InS (space group Immm)
functional: DFT-HSE06
complexity factor of the holes in HSE06: 4.6
hole mass in HSE06, in the lightest direction: 0.85 mₑ
hole mass in HSE06, in the heaviest direction: 4.07 mₑ
least vertical distance from the holes' band to the next, near its edge, in HSE06: 0.70 eV
assured complexity factor of the holes in HSE06: 4.4
assured density-of-states mass of the holes in HSE06: 3.38 mₑ

bcc Mo
functional: DFT-r2SCAN
volume: 15.6 Å³ per atom
experimental value: volume = 15.57 Å³/atom (diffraction)

AgScV2Te4 (space group Pmna)
functional: DFT-r2SCAN
formation energy: -0.74 eV per atom

TiNbAlB6 (space group P-6m2, No. 187)
functional: DFT-r2SCAN
bulk modulus: 256 GPa

TlHg3Cd3SnAs3Se12 (space group P1, No. 1)
functional: r2SCAN+rVV10
lattice thermal conductivity along a at 300 K by the Boltzmann equation in r2SCAN: 0.26 W/(m K)
lattice thermal conductivity along b at 300 K by the Boltzmann equation in r2SCAN: 0.25 W/(m K)
lattice thermal conductivity along c at 300 K by the Boltzmann equation in r2SCAN: 0.25 W/(m K)
free path beyond which half of the heat is carried at 300 K by the Boltzmann equation in r2SCAN: 3.2 nm
mean lattice thermal conductivity with one isotope of each element at 300 K by the Boltzmann equation in r2SCAN: 0.25 W/(m K)
share of the heat-carrying phonons' scattering that is by four-phonon collisions at 300 K by the Boltzmann equation in r2SCAN: 26.8 %

CsGaSe2 (space group C2/c)
functional: DFT-HSE06
formation energy: -1.12 eV per atom

GeSi3(120) surface (space group Pna2_1, No. 33)
functional: DFT-r2SCAN
surface energy: 1.24 J/m²

NaTaS2(0001) surface (space group P-6m2, No. 187)
functional: DFT-r2SCAN
remark: may be polar
surface energy: 1.05 J/m²

Cu37In3Ga6Si6 (space group R3m, No. 160)
functional: DFT-r2SCAN
formation energy: -0.04 eV per atom

TiMo2Si6 (space group Fmmm, No. 69)
functional: DFT-r2SCAN
density: 5.55 g/cm³
energy above competing phases: 69 meV/atom
cohesive energy: 5.31 eV/atom
states at Fermi level: 0.32 per eV per atom

Nd3N2S (space group P-3m1)
functional: DFT-r2SCAN
contrast of the reflectance between polarisations at 633 nm: 29 points
mean ε2 of the transitions between bands from 800 to 2500 nm: 7.9
mean absorption of a small sphere in water from 700 to 1350 nm: 22.6 μm² per μm³
mean absorption of a small sphere in water from 400 to 700 nm: 10.3 μm² per μm³

Mg23Sb3N3 (space group P4mm)
functional: DFT-r2SCAN
formation energy: -0.36 eV per atom

TiTa3 (space group R3m, No. 160)
functional: DFT-PBEsol
logarithmic mean energy of the phonons that couple, with spin-orbit coupling: 12.5 meV
London penetration depth without defects, with spin-orbit coupling: 70 nm
coherence length without defects, with spin-orbit coupling: 18 nm
spread of the superconducting gap over the Fermi surface, with spin-orbit coupling: 19 %
product of λ and the phonons' mean square energy, with spin-orbit coupling: 236 meV²

MgCdSb4 (space group C2221)
functional: perturbation theory (r2SCAN)
electronic permittivity, as AMSET was given it: 19.3

delafossite AuAlO2 (space group R-3m, No. 166)
functional: DFT-r2SCAN
shear modulus: 78 GPa
Young's modulus: 205 GPa

Zn(NO3)2 (space group R-3, No. 148)
functional: HSE06+D3
computed least direct gap: 5.25 eV
density: 3.07 g/cm³
energy above competing phases: 20 meV/atom